| Compound | Space group | Case | Method | Remark | Result | experimental value |
|---|---|---|---|---|---|---|
| InGe2 | C2/m | - | PBEsol | - | lattice constant a 4.679 Å; lattice constant b 4.691 Å; lattice constant c 6.136 Å; density 6.952 g/cm³; mean distance to the nearest neighbour 2.898 Å; mean distance from Ge to its 13 nearest neighbours 3.118 Å | - |
| Co1 Ni3 | R-3m | +0.8% equibiaxial strain in (0001) | HISS | - | density of states within about 0.2 eV of the Fermi level 0.279 states/eV per atom; spin polarisation near the Fermi level -25.87 %; largest spin moment on one atom 1.994 μB; energy relative to the unstrained cell 1.001 meV/atom; mean in-plane stress, positive in tension 1.652 GPa | unstrained Co1 Ni3 (Fm-3m): ordered moment = 1.9 μB (for Co, neutron diffraction) |
| Ge1 O4 Sr2 | P2_1/m | - | PBEsol | - | lowest optical phonon at the zone centre (negative if imaginary) -39.79 cm⁻¹; mean electronic relative permittivity 3.333; long-wavelength refractive index (mean over directions) 1.826 | - |
| Ir2 Zn1 Zr1 | I4/mmm | - | PBEsol | - | volume 15.4 Å³ per atom | - |
| B4 Zr3 | Immm | fixed Ti3B4 cell | HSE06 | - | calculated band gap 0.00 eV | - |
| Pd1 Ti2 V3 | R-3m | fixed Ti2V3Ni cell | r2SCAN | without LO-TO splitting | highest zone-center phonon frequency 419 cm⁻¹ | - |
| Cu1 Ga1 Se1 Te1 | I2_12_12_1 | - | PBE0+SOC | - | calculated band gap 1.68 eV | Cu1 Ga1 Se1 Te1 (I-42d): band gap = 1.4 eV (film, optical transmittance and reflectance) |
| ZrSc3Fe2Pd2 | I4mm | - | PET-OMat-S (machine-learned potential) | - | transverse speed of sound in a polycrystal 2.571 km/s; elastic Debye temperature 335.1 K | - |
| Cr2 Rh9 V1 | P-3m1 | - | r2SCAN | without LO-TO splitting | highest zone-center phonon frequency 267 cm⁻¹ | - |
| Hg1 Mg3 Se4 | P-43m | - | r2SCAN | - | volume 27.0 Å³ per atom | - |
| Mo5 W2 Zr1 | I4/mmm | - | PBEsol | - | volume 15.9 Å³ per atom | - |
| Ba1 Bi1 Cd1 F1 | P4/nmm | - | WC | - | volume 26.0 Å³ per atom | - |
| wurtzite GaN | P6_3mc | +2% equibiaxial strain in (10-10) | GAM | - | calculated smallest direct gap 1.399 eV | unstrained GaN (2H, P63mc): band gap = 3.39 eV (300 K) |
| Ag2 Al2 Mg1 | C2/m | at 3 GPa | PET-OMat-S (machine-learned potential) | - | lowest optical phonon at the zone centre (negative if imaginary) 64.58 cm⁻¹ | - |
| MgInBr2Cl | P4/mmm | +3% uniaxial strain along [110], other dimensions held | HSE06 | - | calculated smallest direct gap 3.590 eV; energy relative to the unstrained cell 3.531 meV/atom; uniaxial stress, positive in tension 1.298 GPa | - |
| Rh2O3(II)-type Ga2O3 | - | +0.5% equibiaxial strain in (010) | DSH | - | calculated band gap 5.42 eV | unstrained Ga2O3 (C2/m): band gap = 4.9 eV (bulk) |